formula, space group, case, method, remark, result, measured
Mo2V2C3, No. 160, under 12 GPa pressure, r²SCAN, -, DOS within ~0.2 eV of E_F 0.551 states/eV per atom, -
WTe3, No. 63, sheared by +5.4% between the [001] and [100] axes, HSE06, -, DOS within ~0.2 eV of E_F 0.251 states/eV per atom, -
Sc4SnSe3, No. 65, -, r²SCAN, -, DOS within ~0.2 eV of E_F 0.452 states/eV per atom, -
YFeGa, No. 129, -, r²SCAN, "doubtful: the cells may be in different spin or electronic states, so their differences needn't come from the stated change", DOS within ~0.2 eV of E_F 0.570 states/eV per atom, -
Ga8Pb, No. 139, constrained to the Al8Pb lattice, PBEsol, -, DOS within ~0.2 eV of E_F 0.394 states/eV per atom, -
Ti3Al4, No. 139, -, PBEsol, -, DOS within ~0.2 eV of E_F 0.789 states/eV per atom, -
WSnSSe3, No. 8, -, MVS, -, DOS within ~0.2 eV of E_F 0.246 states/eV per atom, -
PtNb2S4Se2, No. 12, +2.4% isotropic strain within the (010) plane, r2SCAN+D3(BJ), -, DOS within ~0.2 eV of E_F 0.173 states/eV per atom; E_strain 8.370 meV per atom; half-trace of the in-plane stress tensor (compression negative) 2.607 GPa, -
θ-Ni2Si, -, -, optB86b-vdW, -, DOS within ~0.2 eV of E_F 0.554 states/eV per atom, -
Cu2Sb-type MnAlGe, No. 129, -0.5% uniaxial deformation along [100], r²SCAN, -, DOS within ~0.2 eV of E_F 0.326 states/eV per atom; spin polarization around the Fermi energy 46.47 %; largest on-site spin moment 2.582 μ_B, "unstrained MnAlGe (P4/nmm): ordered moment 1.4 μB (powder, for Mn, neutron diffraction)"
Cu3Au-type PdCu3, -, "-3% [111] uniaxial strain, lateral dimensions fixed", vdW-DF2, -, DOS within ~0.2 eV of E_F 0.355 states/eV per atom; mean Fermi speed 7.181 10⁵ m/s; E_strain 7.578 meV per atom; uniaxial stress σ (positive in tension) -5.828 GPa, -
HfAuGeSi, No. 129, constrained to the HfCuGeSi lattice, WC, -, DOS within ~0.2 eV of E_F 0.368 states/eV per atom, -